First-principles data

N12 run on rhombohedral MgCd3SeTe3 in R3m finished: computed smallest direct gap = 0.829 eV
evGW@r²SCAN run on monoclinic Au2GeS3 in Cc finished: computed smallest direct gap = 0.959 eV
vdW-DF run on trigonal KSnAs in P3m1 finished: computed smallest direct gap = 0.540 eV
r²SCAN+rVV10 run on 2H-tungsten diselenide in P63/mmc, under 4.5 GPa finished: computed smallest direct gap = 1.695 eV; vs observed: WSe2 (P63/mmc) at ambient pressure: smallest direct gap = 1.69 eV (0 K, reflectance of the A exciton)
HSE run on trigonal Cs2LiInCl6 in P-3m1, +0.75% axial strain in the [1-100] direction finished: computed smallest direct gap = 5.096 eV, energy relative to the unstrained cell = 0.105 meV/atom, uniaxial stress, positive in tension = 0.139 GPa
LDA run on monoclinic SnZrSi2O7 in C2 finished: computed smallest direct gap = 3.118 eV
MGGAC run on Ga4PSb3 in Cm, -0.8% biaxial strain in the (001) plane finished: computed smallest direct gap = 0.481 eV
evGW0@r²SCAN run on orthorhombic MgAl2O4 (magnesium aluminate) in Cmcm, -0.5% axial strain in the [001] direction finished: computed smallest direct gap = 8.694 eV
r²SCAN-L run on trigonal Cs2HfF6 (cesium hexafluorohafnate) in P-3m1 finished: computed smallest direct gap = 7.806 eV
HSE run on monoclinic Co2NiSi3P6 in C2, biaxially strained by -2.4% in the (010) plane (remark: doubtful) finished: computed smallest direct gap = 0.604 eV
GGA-PBEsol run on orthorhombic LuTaN2O in Pmc21 finished: computed smallest direct gap = 1.908 eV
HSE run on monoclinic CdHgZn3S3Te2 in Cm finished: computed smallest direct gap = 1.248 eV